[HSE06 hybrid DFT] Ta3ZnN (space group Cmcm): theoretical band gap = 0.0 eV
[HSE06 hybrid DFT] Li3NbO4 (space group #121): theoretical band gap = 7.1 eV
[HSE12s] TaNb2W4Ru (space group #166): theoretical band gap = 0.0 eV
[r2SCAN meta-GGA] NiAl (space group #198): theoretical band gap = 0.0 eV [observed: NiAl (CsCl structure, Pm-3m): band gap = 0 eV (metallic, no gap)]
[HSE06 hybrid DFT] NaLaNiCuAs2 (space group #187): theoretical band gap = 0.0 eV
[GW (G0W0 from r²SCAN)] Ge2S3H2 (space group #148): theoretical band gap = 4.6 eV
[TASK] Mo3Se4Te2 (space group #156), under 3 GPa: theoretical band gap = 0.6 eV
[HSEsol] ZnPdAg3 (space group #8): theoretical band gap = 0.0 eV
[mBJ] KNaZn3O4 (space group #8): theoretical band gap = 3.1 eV
[HSE12s] Sc4PtNi2Ga (space group #166): theoretical band gap = 0.0 eV
[LDA (VWN)] ScMn2P2 (space group #139): theoretical band gap = 0.0 eV
[r2SCAN meta-GGA] CaTiNb2O8 (space group I-4m2): theoretical band gap = 2.2 eV
[HSE06 hybrid DFT] Mg2Mn2S3Se (space group R3m), on the lattice of Mg2Cd2S3Se: theoretical band gap = 2.1 eV
[DFT-LDA] cubic CdS (space group #216): theoretical band gap = 0.9 eV [observed: band gap = 2.4 eV (sphalerite)]
[r²SCAN+SOC] hexagonal La2O3, sheared by +1.5% between the [1-100] and [0001] axes: theoretical band gap = 4.2 eV [observed: unstrained La2O3 (P-3m1): band gap = 5.4 eV (single crystal, optical absorption edge)]
[mTASK] MoFeIr2 (space group #123), uniaxially strained by +1.2% along [001]: theoretical band gap = 0.0 eV
[HSE06 hybrid DFT] UAuC2 (space group P4/nmm): theoretical band gap = 0.0 eV
[optB88-vdW+SOC] ZrMnIrSn (space group F-43m), on the lattice of TiMnIrSn: theoretical band gap = 0.3 eV
[HSE06@PBE] Sr3Nb2O8 (space group #166): theoretical band gap = 5.8 eV
[r²SCAN0] Rb2NbVS4 (space group #187): theoretical band gap = 1.1 eV
[HSE06 hybrid DFT] Ir3Se2Te4 (space group #12), uniaxially strained by -1.5% along [100]: theoretical band gap = 0.0 eV
[evGW0@PBEsol] Ca2HfTiO6 (space group #87): theoretical band gap = 5.4 eV
[HSE06 hybrid DFT] ZnInGaSnN4 (space group #6): theoretical band gap = 0.6 eV
[WC] SrGaSiH (space group P3m1), +2.4% biaxial strain in the (10-10) plane: theoretical band gap = 0.3 eV
[B1WC] InAlB2N4 (space group I-42m): theoretical band gap = 4.1 eV
[DD-RSH-CAM] NaNbWO6 (space group #113), biaxial ε_∥ = +0.5%, (001) plane: theoretical band gap = 5.0 eV
[mBJ] BaCrO4 (space group #88): theoretical band gap = 3.3 eV [observed: BaCrO4 (Pnma): band gap = 2.63 eV]
[HSE06 hybrid DFT] Sr2Ca2Sb2S (space group #139): theoretical band gap = 1.4 eV
[HISS] V6MnCo (space group #65), under 5 GPa: theoretical band gap = 0.0 eV
[mBEEF] Ga2Se3 (space group #62), in the unit cell of Sb2Se3: theoretical band gap = 1.0 eV [observed: unstrained Ga2Se3 (β, Cc): band gap = 1.96 eV (300 K, indirect, electroabsorption)]
[LDA+SOC] VWB2 (space group Amm2): theoretical band gap = 0.0 eV
[HSEsol] La3Al4Ge2 (space group #12): theoretical band gap = 0.0 eV